DFT results

formula  symmetry  case  theory  remark  result  lab value
Cd2Zn3Se5  I-4m2  Au substituting for Zn (site 1 of 2), 1 in 9  DFT-HSE06  -  calculated widest gap near the Fermi level 1.271 eV; calculated gap between filled and empty levels 0.000 eV  -
Ga₃InP₃As  R3m, No. 160  neutral Ga vacancy (site 1 of 3), 32-atom cell  DFT-r2SCAN  -  calculated widest gap near the Fermi level 0.207 eV; calculated gap between filled and empty levels 0.000 eV  -
PtSn₂Se₆  P3̄1m, No. 162  neutral antisite Se on the Sn sublattice, 27-atom cell  DFT-HSE06  -  calculated widest gap near the Fermi level 1.367 eV; calculated gap between filled and empty levels 1.367 eV  -
SnCdCu₂STe₃  Cm, No. 8  Bi dopant on a Te site (site 2 of 2), 1 in 12  DFT-HSE06  doubtful: a missing or small moment may come from starting with too little spin, or none  calculated widest gap near the Fermi level 0.226 eV; calculated gap between filled and empty levels 0.000 eV  -
LiLa2FeO6  R-3  Ge substituting for O, 1 in 24  r²SCAN+rVV10  not the ground state  calculated widest gap near the Fermi level 0.815 eV; calculated gap between filled and empty levels 0.815 eV  -
W3Se2Te4  P-6m2  Br substituting for Se, 1 in 8  rVV10  doubtful  calculated widest gap near the Fermi level 0.315 eV  -
WLa₂O₆  P2₁/c, No. 14  S dopant on an O site (site 2 of 3), 1 in 24  mBEEF  -  calculated widest gap near the Fermi level 2.805 eV; calculated gap between filled and empty levels 2.805 eV  -
Nb2Ir2GaBi  Fdd2  -  HISS  -  calculated widest gap near the Fermi level 1.426 eV; calculated gap between filled and empty levels 1.426 eV  -
SrH₁₂O₆Cl₂  P321, No. 150  Te dopant on a Cl site, 1 in 4  vdW-DF-cx  -  calculated widest gap near the Fermi level 2.884 eV; calculated gap between filled and empty levels 0.558 eV  -
RhThSb  F4̄3m, No. 216  Te dopant on a Sb site, 1 in 8  DFT-HSE06  -  calculated widest gap near the Fermi level 1.077 eV; calculated gap between filled and empty levels 0.000 eV  -
RbScTe2  P63/mmc  neutral Rb interstitial, 32-atom cell  DFT-HSE06  -  calculated widest gap near the Fermi level 1.673 eV; calculated gap between filled and empty levels 0.000 eV  -
Pb₃O₄  Pbam, No. 55  -  r²SCAN0  -  calculated widest gap near the Fermi level 2.790 eV; calculated gap between filled and empty levels 2.790 eV  Pb3O4 (P42/mbc): band gap = 2.1 eV (powder, optical)